Ti4Mo(010) slab in P2_1/m, slab thickness = 6.5 Å
functional: BEEF-vdW
density of states within about 0.2 eV of the Fermi level: 1.881 states/eV per atom

YSc3In3N7 in Cm, neutral In vacancy (site 1 of 3), 42-atom cell
functional: SCAN+rVV10
remark: doubtful: the moment doesn't fit the electron count, so bands are partly filled on this k-mesh
net spin moment of the cell: 2.853 μB
largest spin moment on one atom: 0.381 μB

Ta3NbMo2 in P4/mmm, neutral Nb antisite on the Ta site (8-fold site), calculated in a cell of 24 atoms
functional: DFT-HSE06
density of states within about 0.4 eV of the Fermi level: 0.834 states/eV per atom

MoW3O6 in R3
functional: DFT-r2SCAN
density: 11.61 g/cm³
mean distance to the nearest neighbour: 2.067 Å
lattice constant a: 4.626 Å
lattice constant c: 17.20 Å
mean distance from Mo to its 6 nearest neighbours: 2.115 Å
mean distance from W to its 6 nearest neighbours: 2.101 Å

chalcopyrite ZnSiAs2, Hf at the Zn position, with 10% hafnium
functional: DD-PBE0
calculated widest gap near the Fermi level: 0.841 eV
net spin moment of the cell: 2 μB
largest spin moment on one atom: 0.608 μB
experimental value: undoped ZnSiAs2 (chalcopyrite, I-42d): band gap 1.7 eV (298 K)

CdZnPbGeAs4 in I-4
functional: DFT-PBEsol
energy of mixing from CdZnGe2As4 and CdZnPb2As4 in the I-4 structure: 14.26 meV/atom

BaYTeSeH in Pmmm
functional: DFT-PBEsol
energy of mixing from BaYSe2H and BaYTe2H in the P4/mmm structure: 23.93 meV/atom

LaSbP2(010) slab in Cm, slab thickness = 11.9 Å
functional: DFT-PBEsol
remark: doubtful: the cells may differ in a second way, such as a distortion that only some of them made, so their differences needn't come from the stated change
surface energy: 0.88 J/m²

La3RhIn3Si2 in P31m
functional: AM05
density of states within about 0.4 eV of the Fermi level: 0.472 states/eV per atom

Mo5Ag in P2/m, (100) surface, 8.0 Å film
functional: DFT-r2SCAN
mean distance to the nearest neighbour: 2.532 Å
distance between the film's outermost nuclei: 6.640 Å
shortest distance between two atoms: 2.372 Å

PtNi3(100) slab in I4/mmm, slab thickness = 9.0 Å
functional: DFT-PBEsol
magnetic moment: 0.63 μB per atom

CaInAlF6 in P312, La at the Ca position, substitution level 1/6
functional: DFT-r2SCAN
lattice constant a: 5.616 Å
lattice constant c: 5.685 Å
mean distance from the doped site to its 6 nearest neighbours: 2.407 Å
change in volume per atom: 2.270 %

Y2S2Se in Immm
functional: DFT-r2SCAN
formation energy: -2.37 eV per atom

wurtzite GaP in P63mc
functional: HSE06+SOC
calculated widest gap near the Fermi level: 2.261 eV
calculated gap between filled and empty levels: 2.261 eV
experimental value: GaP (P63mc): band gap 2.19 eV (nanostructure, film, 10 K, photoluminescence excitation)

AgPdPb8 in C222
functional: DFT (LDA)
density of states within about 0.4 eV of the Fermi level: 0.475 states/eV per atom

Co3NiSe8 in C2/m
functional: TM
density of states within about 0.4 eV of the Fermi level: 0.543 states/eV per atom

Sc3In2GaN6 in P-3m1, neutral N vacancy (next to 6 Sc), 36-atom cell
functional: DFT-HSE06
remark: doubtful
calculated widest gap near the Fermi level: 0.820 eV

Mn2CoB2 in Cmmm
functional: DFT-PBEsol
lattice constant a: 2.904 Å
lattice constant b: 10.40 Å
lattice constant c: 2.850 Å

NbMnNiGa in F-43m
functional: HSE12
density of states within about 0.4 eV of the Fermi level: 0.451 states/eV per atom

InSb-IV in Cmcm, vanadium at the In position (site 2 of 2), substitution level 1/12
functional: DFT-PBEsol
remark: doubtful
substitution energy: 1.15 eV

KCl2 in C2/m
functional: DFT-r2SCAN
volume: 32.0 Å³ per atom

V2MoS6 in C2/m, sheet, 1 monolayer
functional: mBEEF
work function: 5.97 eV

Au3Ag7In2 in P3m1
functional: DFT-PBEsol
density of states within about 0.4 eV of the Fermi level: 0.320 states/eV per atom

BeZnTe2(11-20) slab in P3m1, slab thickness = 10.3 Å
functional: DFT-r2SCAN
ionization energy: 5.51 eV